Calculated properties

crystal; symmetry; system; lab value; functional; remark; result
SnSSe; P2₁/m; nanosheet, layer count 2; -; PET-OMAD-S+D3(BJ) (machine-learned potential); -; cleaving energy 0.6 J m-2
CoNiCu; P3m1; -; -; EAM (force field); -; cell volume per atom 11 Å^3/atom
Be₂MnCo; Fm3̄m; (110) facet, 7.4 Å thick film; -; DFT (PBEsol); -; surface energy 2.9 J m-2
IrPt3Al6; P3m1; neutral Pt vacancy (site 1 of 3), 30-atom cell; -; DFT (PBEsol); -; "mean radial shift ⟨Δr⟩ of the defect's first neighbours (negative if inward) -0.006 Å; displacement d_max of the most displaced host atom 0.082 Å"
Ta₂O₅ (tantalum pentoxide); Cmmm; -; Ta2O5 (Amm2): band gap 4.0 eV (powder, diffuse reflectance); HSE06@PBE; -; calculated smallest direct gap 4.581 eV
In₅NAs₄; R3m; (112̄0) facet, 6.3 Å thick film; -; r2SCAN meta-GGA; -; calculated Eg 0.7 eV
HfZrSi2; -; (100) film, about 11 Å thick (on the ordered crystal's own axes), with Nb for the outermost Zr; -; r2SCAN meta-GGA; -; calculated Eg 0.0 eV
Ga₃AlO₆; R3; neutral V_Ga (site 1 of 3), 40-atom simulation cell, with respect to the elemental phases; -; DFT-LDA; doubtful: it includes the strain energy of another functional's geometry; formation energy 9.2 eV
Ti2CN; R-3m; O substituting for C, 1 in 7; -; DFT (PBEsol); -; density of electronic states g(E) within roughly 0.4 eV on either side of the Fermi level 0.323 states/eV per atom
InAlN₂; Pna2₁; (010) facet, 13.3 Å thick film; -; PBE+D3; -; ionization energy 5.6 eV
WMoSe4; C2/m; sheet, 2 layers; -; PBE+D3(BJ); -; CBM depth below vacuum 3.8 eV
Mo₂S₃Se; P3̄m1; Sb_Se, 1 in every 6 substituted; -; r²SCAN+D3(BJ); -; "a-axis lattice constant 3.200 Å; c 25.18 Å; mean distance between the dopant and its 3 nearest neighbours 2.785 Å; relative change in mean atomic volume 0.671 %"